Q: What does r2SCAN meta-GGA give for a (111)-oriented surface of L12 AuCu₃ (Pm-3m) (12.9-Å-thick slab)?
A: The work function is 4.87 eV.

Task: estimate the HSE06 hybrid DFT result for a (001)-oriented surface of Mo1 Si6 W2 (C222) (6.6-Å-thick slab).
Answer: work function 4.41 eV

Q: What does HSEsol give for the neutral V(Fe) defect in a sheet of Fe1 P1 S3 (30-atom supercell)?
A: The electron affinity is 4.36 eV.

Q: What does GGA-PBE give for a neutral O vacancy (site 2 of 4) in SnSi3O8 (C2) (24-atom cell, from the pure elements) (remark: doubtful: it includes the strain energy of another functional's geometry)?
A: The formation energy is 4.76 eV.

Task: estimate the GGA-PBE result for a vanadium substitutional on Ge (site 1 of 3) in Ge3 N8 Si2 Sn1 (Pm) (site fraction 1/6).
Answer: calculated widest gap near the Fermi level 1.170 eV and calculated gap between filled and empty levels 0.300 eV

Task: estimate the revPBE result for the Hf(Y) defect (site 2 of 2) in Nb1 O8 Ta1 Y2 (C2) (site fraction 1/4).
Answer: net spin moment of the cell 1 μB and largest spin moment on one atom 0.180 μB

Task: estimate the SevenNet-0 (machine-learned potential) result for Pd4 S3 Se5 (R3).
Answer: bulk modulus 78 GPa

Task: estimate the GGA-PBE result for a (0001)-oriented surface of β-Si₃N₄ (5.8-Å-thick slab).
Answer: electron affinity 3.91 eV
Experimentally, Si3N4 (amorphous) has an electron affinity of 2 eV.

Task: estimate the GGA-PBE result for a (010)-oriented surface of beta-WP₂ (11.2-Å-thick slab).
Answer: density of states within about 0.2 eV of the Fermi level 0.380 states/eV per atom

Q: What does vdW-DF-cx give for the neutral V(Te) defect (site 1 of 2) in S1 Se3 Te2 Zn6 (P3m1) (pure-element reservoirs, 36-atom supercell) (remark: doubtful: it includes the strain energy of another functional's geometry)?
A: The formation energy is 3.31 eV.

Q: What does PET-MAD-S 1.6 (machine-learned potential) give for the neutral V(Zn) defect in chalcopyrite ZnGeP₂ (pure-element reservoirs, 32-atom supercell)?
A: The formation energy is 2.91 eV.

Task: estimate the LAK result for As substituting for Te (next to 3 Sb) in GeSb2Te4 (R3m) (1 in 16).
Answer: calculated gap between filled and empty levels 0.000 eV

Q: What does GGA-PBE give for a (11-20)-oriented surface of C1 N1 Ti2 (R-3m) (9.1-Å-thick slab)?
A: The density of states within about 0.2 eV of the Fermi level is 0.470 states/eV per atom.

Task: estimate the rev-vdW-DF2 result for the P(Se) defect (next to 3 Hf) in Hf1 S2 Se2 Ti1 (P3m1) (site fraction 1/8) (remark: doubtful).
Answer: net spin moment of the cell 0.126 μB and largest spin moment on one atom 0.010 μB

Q: What does GGA-PBE give for a (010)-oriented surface of Al2 As1 Ga2 N3 (Cm) (5.1-Å-thick slab)?
A: The calculated smallest direct gap is 1.136 eV.

Q: What does PET-OMAD-S (machine-learned potential) give for rock-salt InP (Fm-3m)?
A: The volume is 20.4 Å³/atom.
As measured, InP (F-43m) has a volume of 25.41 Å³/atom (diffraction).

Q: What does DFT-LDA give for Cu2 In1 O4 Sc1 (P-3m1)?
A: The shear modulus (Hill average) is 43.19 GPa, the Young's modulus (Hill average) is 118.5 GPa, the elastic constant C11 is 210.7 GPa and the elastic constant C12 is 82.97 GPa.

Task: estimate the GGA-PBE result for a (010)-oriented surface of Si2 Ti1 Zr1 (Pmc2₁) (10.3-Å-thick slab).
Answer: work function 3.82 eV

Q: What does GGA-PBEsol give for a (11-20)-oriented surface of Mg3 S1 Se1 Te1 (P3m1) (8.6-Å-thick slab)?
A: The ionization potential is 5.82 eV.

Q: What does GGA-PBE give for a (100)-oriented surface of In1 N6 Sc5 (C2/m) (14.3-Å-thick slab)?
A: The electron affinity is 3.29 eV.

Q: What does MACE-MPA-0 (machine-learned potential) give for the neutral V(O) defect (next to 2 Ge and 1 Si) in Ge1 O4 Si1 (Cmmm) (pure-element reservoirs, 24-atom supercell)?
A: The formation energy is 5.09 eV.

Q: What does r2SCAN meta-GGA give for pyrite-type PdAs₂?
A: The volume is 18.2 Å³/atom.
As measured, PdAs2 (Pa-3) has a volume of 17.87 Å³/atom (diffraction).

Q: What does DFT-LDA give for a free-standing 2D crystal of Se4 Sn1 Ta1 (P2/m) (1 monolayer)?
A: The work function is 5.59 eV.

Task: estimate the GGA-PBEsol result for SrCu2S2 (I4/mmm).
Answer: calculated band gap 0.89 eV

Task: estimate the DFT-LDA result for a (100)-oriented surface of Au1 La1 Sb2 (P4/nmm) (4.4-Å-thick slab) (remark: doubtful).
Answer: density of states within about 0.2 eV of the Fermi level 0.501 states/eV per atom

Task: estimate the DFT-LDA result for N2 Nb1 Ta1 (P-6m2).
Answer: lowest optical phonon at the zone centre (negative if imaginary) 187.6 cm⁻¹

Q: What does PBE+D3(BJ) give for a free-standing 2D crystal of Ge1 S8 Sn3 (P2/m) (1 monolayer)?
A: The electron affinity is 5.44 eV.

Task: estimate the revPBE result for Ta9Co2S6 (P-62m).
Answer: density of states within about 0.4 eV of the Fermi level 0.518 states/eV per atom

Q: What does HSE03 give for the P(Te) defect in wurtzite MgTe (12.5% P doping, -0.75% biaxial strain in the (0001) plane) (remark: doubtful)?
A: The net spin moment of the cell is 0.250 μB and the largest spin moment on one atom is 0.076 μB.

Task: estimate the GGA-PBEsol result for a (0001)-oriented surface of O2 Sn1 (P3₁21) (12.5-Å-thick slab).
Answer: calculated smallest direct gap 1.553 eV
Experimentally, bulk O2 Sn1 (P42/mnm) has a band gap of 3.6 eV (300 K, optical).

Task: estimate the PBEsol+D3(BJ) result for the Bi(Zn) defect (next to 4 S) in S3 Se2 Zn5 (I-4m2) (site fraction 1/25) (remark: doubtful: it includes the strain energy of another functional's geometry).
Answer: substitution energy 3.10 eV

Q: What does PET-OMAD-S (machine-learned potential) give for a free-standing 2D crystal of Ga6 S3 Se2 Te1?
A: The mean in-plane Young's modulus of the sheet is 67.17 N/m.